Q: What does GGA-PBE give for an atomically thin sheet of AgBP2S6?
A: The calculated energy gap is 1.25 eV.

In experiments on unstrained Cu2CdGeSe4 (α, stannite type, I-42m), the band gap is 1.29 eV.
Task: estimate the r²SCAN result for stannite Cu2CdGeSe4 in I-42m (+1.5% biaxial strain in the (110) plane) (remark: doubtful: the gap is so narrow that the bands may be crossed or inverted).
Answer: calculated energy gap 0.04 eV

Task: estimate the GW (G0W0 from PBE) result for InAlPAs in Pmm2.
Answer: calculated energy gap 1.72 eV

Q: What does LDA give for TaWC2 in C2/m?
A: The calculated energy gap is 0.00 eV.

Task: estimate the HSE06@PBE result for HfSnO4 in P-3m1 (biaxially strained by -2% in the (0001) plane).
Answer: calculated energy gap 4.06 eV

Task: estimate the AM05 result for La6CdInC2 in P4/mmm.
Answer: calculated energy gap 0.00 eV

Task: estimate the LDA result for an atomically thin sheet of TiPSe3 (lattice parameters set to TiPS3 values).
Answer: calculated energy gap 0.00 eV

Experiment gives PtTe2 (1T monolayer, P-3m1) a band gap of 0.51 eV (monolayer, film, scanning tunneling spectroscopy).
Task: estimate the rev-vdW-DF2 result for platinum ditelluride in P-3m1 ((10-10)-plane biaxial strain: +2%, cell clamped out of plane).
Answer: calculated energy gap 0.00 eV

Task: estimate the HSE06@PBE result for CdSnO2 in P4mm.
Answer: calculated energy gap 1.13 eV

As measured, WTe2 (1T', 6-layer polytype) has a band gap of 0.06 eV (quantum spin Hall monolayer on bilayer graphene/6H-SiC, scanning tunneling spectroscopy).
Q: What does HSE06@PBE give for 2H-tungsten ditelluride?
A: The calculated energy gap is 1.19 eV.

Experiment gives ZnSe (F-43m) a band gap of 2.7 eV (zincblende, 298 K).
Task: estimate the GW (G0W0 from PBE) result for zinc selenide.
Answer: calculated energy gap 1.85 eV

Task: estimate the HSE06@PBE result for potassium hydride in Fm-3m.
Answer: calculated energy gap 4.48 eV

Experimentally, unstrained MgO (Fm-3m) has a band gap of 7.8 eV.
Task: estimate the GW (G0W0 from LDA) result for magnesium oxide ((001)-plane biaxial strain: -2.4%, cell clamped out of plane).
Answer: calculated energy gap 7.74 eV

Task: estimate the HSE06@PBE result for HgZn5Se6 in Pm (biaxially strained by +1% in the (001) plane).
Answer: calculated energy gap 1.58 eV

In the lab, CaSb2O6 (P-31m) shows a band gap of 5.0 eV (powder, optical).
Task: estimate the GW (G0W0 from PBE) result for rosiaite-type calcium metaantimonate.
Answer: calculated energy gap 4.89 eV

Task: estimate the GGA-PBEsol result for HfZrTi2Si4 in Pm ((010)-plane biaxial strain: +3%, cell clamped out of plane).
Answer: calculated energy gap 0.00 eV